First-principles data

AlP (P63/mmc), at 2 GPa, started as P63/mmc; r²SCAN+rVV10; calculated VBM–CBM gap 0.46 eV; vs lab value: AlP (F-43m) at ambient pressure: band gap = 2.42 eV (298 K)
InSe, sheet, -1.2% uniaxial strain in its plane, at right angles to a shortest lattice vector; PBE0@PBE; calculated VBM–CBM gap 2.85 eV
wurtzite aluminum antimonide (No. 186); HSE03; calculated VBM–CBM gap 1.42 eV; vs lab value: AlSb (F-43m): band gap = 1.6 eV
ZnGeN₂ (zinc germanium nitride) (No. 166); HSE06@PBE; calculated VBM–CBM gap 1.85 eV; vs lab value: ZnGeN2 (Pna21): band gap = 3.2 eV (powder, diffuse reflectance at room temperature)
ordered Mg₀.₅Cd₀.₅S (No. 156); HSE06@PBE; calculated VBM–CBM gap 2.80 eV
ordered ScGa₀.₅Al₀.₅O₃ (No. 187); HSE06 hybrid DFT; calculated VBM–CBM gap 5.23 eV
AlBNP (No. 187), under biaxial strain of +1% in the (0001) plane; revPBE+D3(BJ); calculated VBM–CBM gap 0.20 eV
ordered PbSi₁.₅Ge₀.₅C₂ (No. 156), under biaxial strain of +0.75% in the (0001) plane; r²SCAN+rVV10; calculated VBM–CBM gap 0.00 eV
magnesium zinc cadmium oxide (Mg₄ZnCdO₆) (No. 6), under biaxial strain of -1% in the (001) plane; PBE0; calculated VBM–CBM gap 4.94 eV
vanadium manganese cobalt antimonide (V₂MnCoSb₂) (No. 160); r2SCAN meta-GGA; calculated VBM–CBM gap 0.36 eV
ScGeSbTe₄ (No. 160); r²SCAN+rVV10; calculated VBM–CBM gap 0.00 eV
lanthanum yttrium tantalum oxide (La₂YTaO₇) (No. 65); DFT (PBEsol); calculated VBM–CBM gap 3.19 eV
InTe (indium monotelluride), isolated sheet; PBE0@PBE; calculated VBM–CBM gap 2.46 eV
ordered Pb₃Hg₀.₅Zn₀.₅Se₄ (No. 10), under biaxial strain of +2.4% in the (001) plane; HSE06@PBE; calculated VBM–CBM gap 1.27 eV
iron cobalt boride (Fe₃CoB₄) (No. 6), +1% axial strain in the [001] direction; DFT (PBEsol); calculated VBM–CBM gap 0.00 eV
ordered Zr₀.₂₅Ti₀.₇₅Si (No. 36), under biaxial strain of +3% in the (100) plane; DFT (PBE); calculated VBM–CBM gap 0.00 eV
KTlAl2F8 (Cmmm); HSE06 hybrid DFT; calculated VBM–CBM gap 6.38 eV
ZrGeO4 (Cmmm); GW (G₀W₀@PBE); calculated VBM–CBM gap 3.02 eV
ordered GaTe₀.₂₅Se₀.₇₅ (No. 156), +0.5% axial strain in the [0001] direction; GW (G₀W₀@PBE); calculated VBM–CBM gap 1.20 eV
Cd2ZnTe3 (Imm2); HSE06@PBE; calculated VBM–CBM gap 1.63 eV
K₂ReCl₃Br₃ (No. 160), strained +1.5% in shear between [0001] and [11̄00]; HSE06@PBE; calculated VBM–CBM gap 2.62 eV
scandium indium oxide (ScIn₃O₆) (No. 146); r²SCANh; calculated VBM–CBM gap 3.76 eV
MoSSe (No. 187), under biaxial strain of +1% in the (0001) plane; PBE0; calculated VBM–CBM gap 1.54 eV; vs lab value: MoSSe (P3m1): band gap = 1.96 eV (film, 1 layer, 13 K, scanning tunnelling spectroscopy)
BiSbSeTe₂ (No. 12); DFT-LDA (remark: doubtful: the gap is so narrow that the bands may be crossed or inverted); calculated VBM–CBM gap 0.02 eV